Calculated properties

We ran DFT-PBEsol on C incorporated on the N sublattice (CN) (site 4 of 4) in ordered Hf₀.₁₂₅Zr₀.₈₇₅N (C2/m, monoclinic) (1-in-24 replacement) and found that its substitution energy is 1.53 eV.
We ran BEEF-vdW on La₅NO₂S₄ (C2/m, monoclinic) (remark: doubtful: it includes the strain energy of another functional's geometry) and found that its ΔEf is -2.61 eV per atom.
We ran revTPSS on the (110) surface plane of MgGeN₂ (I4̄2d, tetragonal) (t_film = 8.3 Å) (remark: doubtful: it includes the strain energy of another functional's geometry) and found that its E_surf is 1.83 J/m^2.
When the (100) surface of InGa4Sb5 (I-4) (19.6 Å film) is calculated with hybrid DFT (HSE06), the E_surf is 0.71 J/m^2.
Experimentally, Cu2ZnGeS2Se2 (alloy, I-4) has a band gap of 1.69 eV (film, external quantum efficiency edge). We ran B1WC on Cu2ZnGeS2Se2 (Fmm2) and found that its calculated largest energy gap near the Fermi level is 1.076 eV and its calculated gap between the highest occupied and lowest unoccupied levels is 1.076 eV.
We ran hybrid DFT (HSE06) on Sb incorporated on the Sn sublattice (SbSn) in CoB₂SnO₆ (R3̄, rhombohedral) (1-in-4 replacement) (remark: doubtful: it includes the strain energy of another functional's geometry) and found that its substitution energy is 2.44 eV.
When a neutral Ni-on-Ag antisite defect (NiAg) in Al₄AgNi₃ (P4/mmm, tetragonal) (pure-element reservoirs, 32-atom supercell) is calculated with DFT (r2SCAN), the E_f is -0.62 eV.
We ran DFT (r2SCAN) on a neutral Al-on-In antisite defect (AlIn) (13-fold site) in AlIn₂ (Fddd, orthorhombic) (36-atom supercell) and found that its density of electronic states g(E) within roughly 0.4 eV on either side of the Fermi level is 0.426 states/eV per atom.
When a thin (101)-oriented layer of Co₂GdB₂ (t ≈ 10 Å, outermost Co atoms replaced with Pt) is calculated with HSEsol, the vacuum work function is 5.25 eV.
When ordered Cd₀.₈Zn₀.₂Se₀.₆S₀.₂Te₀.₂ (C2, monoclinic) is calculated with DFT-PBEsol, the average volume per atom is 27.3 Å³/atom.
We ran DFT (r2SCAN) on a neutral Rh vacancy (VRh) (4-fold site) in Rh₂CaGe₂ (P4/nmm, tetragonal) (30-atom supercell) and found that its mean outward NN displacement Δr around the defect is -0.141 Å and its max. displacement of host atoms is 0.165 Å.
We ran PBEsol+SOC on a (001) film of Cr2ZrS4 (about 11 Å thick (on the ordered crystal's own axes), with O for the outermost S) and found that its density of electronic states g(E) within roughly 0.2 eV on either side of the Fermi level is 0.363 states/eV per atom, its largest local magnetic moment (spin contribution) is 2.669 μ_B and its highest atom-resolved orbital moment mL in absolute value is 0.015 μ_B.
We ran GAM on Zn₃PrP₃ (P6₃/mmc, hexagonal) and found that its density of electronic states g(E) within roughly 0.4 eV on either side of the Fermi level is 0.913 states/eV per atom, its degree of spin polarisation around EF is 90.51 % and its largest local magnetic moment (spin contribution) is 2.122 μ_B.
We ran hybrid DFT (HSE06) on the (101̄0) surface plane of Al₆CoGe₂ (P6̄2m, hexagonal) (t_film = 23.0 Å) and found that its vacuum work function is 3.91 eV.
We ran hybrid DFT (HSE06) on a neutral Sr vacancy (Vac(Sr)) in VSrP₂O₈ (C2/m, monoclinic) (48-atom supercell) (remark: doubtful) and found that its calculated largest energy gap near the Fermi level is 1.171 eV.
We ran hybrid DFT (HSE06) on the (101̄0) surface plane of Nb₆CN₂ (P3̄1m, trigonal) (t_film = 18.4 Å) and found that its vacuum work function is 3.53 eV.